First-principles data

Crystal	Symmetry	Case	experimental value	Functional	Remark	Result
diamond-cubic germanium	Fd-3m	-	volume 22.63 Å³/atom (diffraction)	Tersoff (force field)	-	average volume per atom 22.6 Å³ per atom
wurtzite indium nitride	-	(10-10) slab, 9.2 Å thick layer	-	DFT-PBEsol	-	γ_surf 1.34 J/m^2
Pt	Fm-3m	-	bulk modulus 279 GPa	PET-OMAD-S (machine-learned potential)	-	bulk elastic modulus 264 GPa
PdNiP	P31m	neutral antisite nickel on the palladium sublattice (Ni_Pd), periodic cell with 27 atoms	-	DFT-PBEsol	-	DOS within ~0.4 eV of E_F 0.549 states/eV per atom
LaCoSi	-	film with its surfaces parallel to the (100) planes, roughly 8 angstroms thick, using the ordered phase's crystallographic axes, outermost silicon atoms replaced by lead	-	DFT (LDA)	-	work function Φ 3.44 eV
B2NSb	P3m1	-	-	DFT-PBE	-	unit-cell parameter a 3.224 Å; unit-cell parameter c 5.408 Å; density 5.368 g/cm^3; average nearest-neighbor distance ⟨d_NN⟩ 1.793 Å; mean separation ⟨d⟩ between antimony and its 4 closest neighbors 2.195 Å
ordered Si0.5Ge2.5N4	Pm	-	-	PW91	-	theoretical widest band gap in the vicinity of the Fermi level 2.588 eV; theoretical energy separation between the highest filled and lowest empty states 2.588 eV
ZrTa2C3	P-3m1	Ti substituting for Zr, 1 in 4	-	vdW-DF-cx	doubtful: it includes the strain energy of another functional's geometry	substitution energy E_sub 0.18 eV
Mo3ReS8	Pmm2	iodine incorporated on the sulfur sublattice (I_S) (site 1 of 4), 1 out of 16	-	PBE+D3(BJ)	doubtful	DOS within ~0.4 eV of E_F 0.196 states/eV per atom
ordered W0.8Mo0.2N	Amm2	zirconium incorporated on the tungsten sublattice (Zr_W) (site 3 of 4), 12.5% Zr doping	-	WC	-	DOS within ~0.4 eV of E_F 0.474 states/eV per atom
A-type lanthanum oxide	-	(0001) slab, 12.4 Å thick layer	-	r2SCAN+D3(BJ)-ATM	-	IP 5.73 eV
beta-tin telluride	-	(001) slab, 9.4 Å thick layer	-	DFT (LDA)	-	IP 4.33 eV
Bi2Sb2SeTe5	-	neutral bismuth vacancy (V_Bi) in a sheet, 20-atom cell, chemical potentials of the pure elements	-	r2SCAN+rVV10	doubtful: it includes the strain energy of another functional's geometry	defect formation energy 2.17 eV
ZrLi	P4/nmm	-	-	DFT-PBEsol	-	average volume per atom 20.9 Å³ per atom
fluorite-type CoSi2	Fm-3m	(110) surface, 5.6 Å film	-	DFT (LDA)	doubtful: it includes the strain energy of another functional's geometry	γ_surf 2.05 J/m^2
TiTaSi2	Immm	(100) slab, 7.1 Å thick layer	-	PET-MAD-S 1.6 (machine-learned potential)	-	γ_surf 2.06 J/m^2
Ca2AgSi	-	(010) film, about 8 Å thick (on the ordered crystal's own axes), with Cd for the outermost Ag	-	PBE+rVV10L	-	DOS within ~0.2 eV of E_F 0.627 states/eV per atom
TiBiRu2O6	R3	-	-	DFT-r2SCAN	-	largest on-site spin moment 0.550 μ_B
NbMn2Al	Fm-3m	-	-	PET-OMat-S (machine-learned potential)	-	formation energy -0.28 eV/atom
IrPtAl3	P3m1	(11-20) surface, 8.4 Å film	-	DFT-PBE	-	γ_surf 1.52 J/m^2
TlVO3	Pbcm	-	-	PET-OMAD-S (machine-learned potential)	-	average volume per atom 16.3 Å³ per atom
Cd6SnSb	P4/mmm	lead incorporated on the tin sublattice (Pb_Sn), 1 out of 4	-	DFT-PBEsol	doubtful	DOS within ~0.4 eV of E_F 0.312 states/eV per atom
MgZnO2	R-3m	neutral F interstitial, 28-atom cell, from the pure elements	-	DFT-PBEsol	-	defect formation energy 1.82 eV
rock-salt ScN	Fm-3m	(110) surface, 9.5 Å film	-	PET-OMAD-S (machine-learned potential)	-	γ_surf 2.84 J/m^2